Calculated properties

Cr3FeO7 (R-3) | r²SCAN | net moment 0.18 μB per atom
Br12Cs4InNb (R-3m), uniaxial [11-20] strain of -0.8% | PBE (remark: doubtful) | mean electron mass 2.69 electron masses
C4GeSi4Sn (P3m1), -1.6% (11-20) biaxial strain | LDA | calculated band gap 0.00 eV
InN2Sc (R-3m) | rev-vdW-DF2 | hole mass (harmonic mean over directions) 0.403 m_e
In5N2P3 (Imm2), -1.5% uniaxial strain along [100] | PBEsol | lattice constant a 3.825 Å | lattice constant b 19.78 Å | lattice constant c 5.474 Å | density 5.573 g/cm³ | mean distance to the nearest neighbour 2.308 Å | shortest distance from P to its first shell of neighbours 2.486 Å
cubic Li2S, +1.2% (110) biaxial strain | revPBE+D3(BJ) | calculated band gap 3.72 eV
In4GaSb5 (I-4m2) | PBE | lattice constant a 4.638 Å | lattice constant c 32.71 Å | density 5.369 g/cm³ | mean distance to the nearest neighbour 2.826 Å
MgO2Zn (R-3m), -1% (0001) biaxial strain | PBE | energy relative to the unstrained cell 2.371 meV/atom | mean in-plane stress, positive in tension -3.810 GPa
cubic BaO3Ti (Pm-3m), [110]–[001] shear strain: +5.4% | mBJ | mean electron mass 0.76 electron masses [experiment: unstrained BaO3Ti (P4mm): electron mass 6.5 m_e]
O4SrVZn (I4mm) | PBE | volume 12.6 Å³ per atom
CuKMoN2 (P-4m2), uniaxial [100] strain of -1% | SevenNet-l3i5 (machine-learned potential) | volume 16.6 Å³ per atom
MgNiO2 (C2/m) | LDA (remark: not the ground state) | largest spin moment on one atom 1.519 μB
Ir2O8RuTi (Pmmm) | MACE-MPA-0 (machine-learned potential) | energy of formation -1.49 eV per atom
HfO4Ti (Pnc2) | PBE | lattice constant a 5.076 Å | lattice constant b 4.789 Å | lattice constant c 5.733 Å | density 6.919 g/cm³ | mean distance to the nearest neighbour 1.926 Å | shortest distance from O to its first shell of neighbours 1.863 Å [experiment: HfO4Ti (Pbcn): density 7.21 g/cm³]
O3PbSn (Amm2) | r2SCAN+rVV10 | calculated smallest direct gap 2.605 eV [experiment: O3PbSn (Fd-3m): band gap 2.8 eV (powder, UV-vis diffuse reflectance)]
BInP2 (R3m) | PBEsol | bulk modulus 86 GPa
wurtzite AsIn | PBE | volume 29.5 Å³ per atom [experiment: AsIn (F-43m): volume 27.79 Å³/atom (diffraction)]
BaO6SrTi2 (P4/mmm) | PET-MAD-S 1.6 (machine-learned potential) | volume 12.3 Å³ per atom
N5TaV4 (R-3m), P = 8 GPa | LDA | density of states within about 0.2 eV of the Fermi level 0.709 states/eV per atom
SSeZn2 (P3m1) | PET-MAD-S 1.6 (machine-learned potential) (remark: without LO-TO splitting) | top optical phonon 327 cm⁻¹
Sn2CGe (R3m), +2.25% biaxial strain in the (0001) plane | PBE | density of states within about 0.2 eV of the Fermi level 0.164 states/eV per atom | mean Fermi velocity 4.152 10⁵ m/s
CoFe6Mn (I4/mmm) | r2SCAN+rVV10 (remark: doubtful) | volume 11.8 Å³ per atom
Mo3S8Sn (P-6m2) | rev-vdW-DF2 | density of states within about 0.4 eV of the Fermi level 0.093 states/eV per atom
Ge2N2O (Cmc21), +1% (001) biaxial strain | PBE | volume 14.6 Å³ per atom [experiment: unstrained Ge2N2O (Cmc21): volume 13.68 Å³/atom (diffraction)]
CdCuO4Zn2 (Pm) | optB88-vdW | energy of formation -1.36 eV per atom
hcp Ir, +3% (11-20) biaxial strain | GFN1-xTB (tight binding) (remark: doubtful) | energy relative to the unstrained cell -6.313 meV/atom | mean in-plane stress, positive in tension 3.528 GPa
Ag2O6SbTa (R-3) | LDA | calculated band gap 1.47 eV
Mg2Zn2SeTe3 (Fmm2), -1.5% uniaxial strain along [100], other dimensions held | LDA | energy relative to the unstrained cell 1.554 meV/atom | uniaxial stress, positive in tension -1.186 GPa
Ag2Bi (R-3m) | PET-OMAD-S (machine-learned potential) | volume 21.5 Å³ per atom
Au2Cl3Cu (P-3m1) | optB88-vdW (remark: doubtful) | density of states within about 0.2 eV of the Fermi level 0.211 states/eV per atom
Cs2Sn2Cl3Br3 (P4mm) | PBE | energy of formation -1.41 eV per atom
NbSSe (P-3m1) | PBE+D3(BJ) | energy of formation -1.03 eV per atom